RbTlFe2O4 [R-3]; r²SCAN+U; volume 16.5 Å³ per atom
HfZnGa3 [P4/mmm]; DFT (PBE); volume 17.6 Å³ per atom
Rb3Na2Os2O11 [P1]; DFT (r2SCAN); volume 17.3 Å³ per atom
Ce2SbN [R-3m]; DFT (r2SCAN); volume 23.6 Å³ per atom
KBaMgF5 [P4/nmm]; r²SCAN+rVV10; volume 14.5 Å³ per atom
YPtGe [Imm2]; DFT (r2SCAN); volume 19.5 Å³ per atom
TiICl2 [Cmcm]; r²SCAN+U+rVV10; volume 29.8 Å³ per atom
BiCdS2Cl [Pnma]; DFT (r2SCAN); volume 24.2 Å³ per atom [measured: volume = 23.76 Å³/atom (293 K, diffraction)]
Cs4NiO5 [P-1]; r²SCAN+U; volume 24.5 Å³ per atom
ordered YMg0.5Cd0.5 [Fm-3m]; DFT (r2SCAN); volume 26.8 Å³ per atom
SrGa2P2 [P63/mmc]; DFT (r2SCAN); volume 22.4 Å³ per atom
MgPuO2(OH)4·2H2O [C2/m]; r²SCAN+rVV10; volume 9.2 Å³ per atom
Li2CoO2 [P-3m1]; DFT (r2SCAN); volume 8.5 Å³ per atom
Cr5F14 [P4/m]; DFT (PBE); volume 14.8 Å³ per atom
Co(OH)2 [P-3m1]; r²SCAN+rVV10; volume 7.8 Å³ per atom
ReNi2Ir3 [P-62m]; DFT (r2SCAN); volume 13.1 Å³ per atom
Ti3Fe3BeSi2 [P-62m]; DFT (PBE); volume 12.4 Å³ per atom
beta-tridymite SiO2; DFT (PBE); volume 17.3 Å³ per atom [measured: volume = 15.23 Å³/atom (diffraction)]
RbMn3O6 [Cmcm]; r²SCAN+rVV10; volume 14.3 Å³ per atom
(PH3Cl2)(ICl) [P-1]; r²SCAN+D4; volume 21.4 Å³ per atom
TaI4Br [Cc]; r²SCAN+D4; volume 43.0 Å³ per atom
Rb3Mn2F9 [C2]; r²SCAN+U+rVV10; volume 15.8 Å³ per atom
GdMgCo4 [F-43m]; DFT (r2SCAN); volume 14.5 Å³ per atom
CsAuS2 [C2/c]; r²SCANh; volume 33.3 Å³ per atom